Simulation summary

| compound | space group | theory | result | experiment |
|---|---|---|---|---|
| ordered Mg₁.₇₅Cd₀.₇₅Zn₀.₅As₂ | Pmm2 | r2SCANh | calculated Eg^dir 1.33 eV; density ρ 4.36 g/cm³; formation energy with respect to competing phases 24 meV per atom | - |
| KTlGaAlSe₄ | P4̄2c | HSE | calculated Eg^dir 2.31 eV; density ρ 5.08 g/cm³ | - |
| LiMg₂CdAlS₅ | C2 | HSE | calculated Eg^dir 4.17 eV | - |
| Ca₄Bi₂O₉ | P3̄c1 | HSE | calculated Eg^dir 3.21 eV | - |
| AgAlSi₂As₄ | I4̄ | HSE | calculated Eg^dir 1.44 eV; density ρ 4.57 g/cm³ | - |
| Cu2Si2O5 | Ccc2 | HSE | calculated Eg^dir 3.47 eV; density ρ 3.05 g/cm³; formation energy with respect to competing phases 51 meV per atom | - |
| HfSe₃ | P2₁/m | HSE | calculated Eg^dir 1.30 eV; calculated band gap with SOC 0.81 eV | band gap = 1.02 eV |
| ordered Sc₀.₅Al₀.₅N | R3̄m | HSE | calculated Eg^dir 3.88 eV | - |